crystal, symmetry, case, theory, remark, result, observed
K3Fe2Cl7, "I4/mmm, #139", -, GGA-PBE, -, formation energy from the elements -1.4 eV per atom, -
FeNiO2, "P4/mmm, #123", -, LDA, doubtful, "near-Fermi-level density of states (DOS, window half-width ≈ 0.4 eV) 1.111 states/eV per atom; near-EF spin polarization -57.48 %", -
Cs2CdNiF6, "P4/mmm, #123", -, PBE+U, -, magnetic moment per atom 0.0 Bohr magnetons per atom, -
Sc4AlGaN6, "C2/m, #12", +2.4% biaxial strain in the (001) plane, GGA-PBEsol, -, volume per atom 11 Å³/atom, -
MgLa12Fe6, "Immm, #71", -, GGA-PBE, -, unit cell dimension a 10.22 angstrom; cell parameter along the b axis 10.26 angstrom; c lattice constant 10.26 angstrom, -
ScTaC2, "P63/mmc, #194", "+1% biaxial strain in the (11-20) plane, other dimensions held", GGA-PBE, -, average nearest-neighbor distance ⟨dNN⟩ 2.266 angstrom; shortest Sc–X distance (X in the first shell) 2.330 angstrom; maximum first-shell bond length around scandium 2.341 angstrom, -
Zr4AlN3, "P63/mmc, #194", at 10 GPa, GGA-PBEsol, -, "near-Fermi-level density of states (DOS, window half-width ≈ 0.4 eV) 0.239 states/eV per atom", -
RbLaS2, "R-3m, #166", -1.6% uniaxial strain along [0001], HSE06@PBE, -, calculated VBM–CBM gap 3.6 eV, "RbLaS2 (R-3m): band gap = 3.84 eV (doped, band edge in photoluminescence excitation)"
BaH2, "Pnma, #62", "+2.4% uniaxial strain along [100], other dimensions held", optB88-vdW, -, calculated smallest direct gap 3.605 eV, -
CdZn2Te3, "P3m1, #156", -, Stillinger-Weber (force field), -, elastic constant C44 16.99 GPa; Poisson's ratio (Voigt–Reuss–Hill average) 0.318; polycrystalline P-wave velocity 3.665 km/s; S-wave velocity of the polycrystalline material 1.892 km/s; Debye temperature derived from elastic moduli 202.7 K, -
In2SbAs, "P-4m2, #115", -, GGA-PBE, -, density 5.375 g/cm3; average nearest-neighbor distance ⟨dNN⟩ 2.747 angstrom; unit cell dimension a 4.533 angstrom; c lattice constant 6.409 angstrom; mean distance between the antimony site and the 4 closest atoms 2.838 angstrom, -
BaSrAs4O12, "P2/m, #10", -, PBE0@PBE, -, calculated VBM–CBM gap 5.9 eV, -
PtSe2, -, "two-dimensional (2D) nanosheet, on the lattice of PtS2", HSE06@PBE, -, EA 4.1 eV, -
ZrMo3N4, "P-3m1, #164", P3m1 order with 12% unlike pairs, r²SCAN, -, unit cell dimension a 2.900 angstrom; c lattice constant 11.52 angstrom; density 8.614 g/cm3; average nearest-neighbor distance ⟨dNN⟩ 2.186 angstrom, -
Zn5S3Te2, "I4/mmm, #139", -, PET-OMat-S (machine-learned potential), without LO-TO splitting, maximum zone-center phonon frequency (no LO-TO splitting) 289 1/cm, -
SnGe3Si2N8, "Pm, #6", "+3% biaxial strain in the (001) plane, other dimensions held", GGA-PBEsol, doubtful, hole eff. mass (directional harmonic avg.) 1.395 mₑ, -